DFT results

Ru3Ni (Pmm2) | BLYP | calculated bandgap 0.00 eV
Bi<sub>2</sub>PbK<sub>2</sub> (Ibam) | HISS (remark: doubtful) | calculated bandgap 0.38 eV
HgSnSe<sub>2</sub> (R3m) | HSE06 | calculated bandgap 0.00 eV
AlY<sub>2</sub>ScO<sub>6</sub> (C2/m) | HSE06 | calculated bandgap 5.89 eV
RhYLiSb (F-43m) | PBEsol | calculated bandgap 0.84 eV
CaLiP (P-62m) | CAM-B3LYP | calculated bandgap 5.10 eV
Sc<sub>6</sub>As<sub>2</sub>PSb<sub>3</sub> (C2/m) | HSE12 | calculated bandgap 0.00 eV
GaGe2SbSe5 (P3m1), on the lattice of ScGe2SbSe5 | HSE06 | calculated bandgap 0.00 eV
Ga<sub>2</sub>Al<sub>5</sub>As<sub>5</sub>Bi<sub>2</sub> (R3m) | PBEsol | calculated bandgap 0.00 eV
1T-TiSe<sub>2</sub> | vdW-DF3-opt2 | calculated bandgap 0.00 eV [measured: band gap = 0.08 eV (1T, normal state (1x1x1), 300 K, ARPES)]
GaAl<sub>3</sub>S<sub>4</sub>F<sub>4</sub> (P3m1) | HSE06+D3 | calculated bandgap 4.98 eV
Zn3WN4 (I-42m), -3% biaxial strain in the (100) plane, other dimensions held | PBEsol | calculated bandgap 2.13 eV [measured: unstrained Zn3WN4 (Pmn21): band gap = 4.0 eV (powder, diffuse reflectance)]
Hg<sub>2</sub>Cd<sub>3</sub>Te<sub>5</sub> (R3m) | HSE06 | calculated bandgap 0.63 eV
CuCs<sub>5</sub>As<sub>2</sub> (R-3m) | r²SCAN | calculated bandgap 1.10 eV
ZrSrP<sub>2</sub>O<sub>8</sub> (P-3) | HSE06 | calculated bandgap 5.51 eV
ZrO (P4/nmm) | HSE06 | calculated bandgap 0.00 eV
TiSn<sub>2</sub>S<sub>2</sub>Se<sub>4</sub> (P-3m1) | HSE12s | calculated bandgap 0.96 eV
In<sub>2</sub>YCsI<sub>4</sub>Br<sub>2</sub> (P1), uniaxial [001] strain of +2%, laterally clamped | r²SCAN | calculated bandgap 2.92 eV
In4AlGaN6 (Pm), +2% axial strain along [100] at fixed cross-section | TASK | calculated bandgap 0.97 eV
Ca<sub>3</sub>S<sub>2</sub>Se (P-3m1) | HLE16 | calculated bandgap 3.10 eV
GaTaHfC (P-3m1), under biaxial strain of +1% in the (11-20) plane | PBEsol | calculated bandgap 0.00 eV
Rh<sub>3</sub>Hf (R-3m) | HISS | calculated bandgap 0.00 eV [measured: Rh3Hf (Cu3Au type, Pm-3m): band gap = 0 eV (a metal, no gap)]
RhY<sub>2</sub>Si<sub>2</sub> (P4/mbm) | HSE06 | calculated bandgap 0.00 eV
Zn<sub>5</sub>S<sub>3</sub>Te<sub>2</sub> (C2), -3% strain applied along the [010] axis | r2SCAN+SOC | calculated bandgap 1.89 eV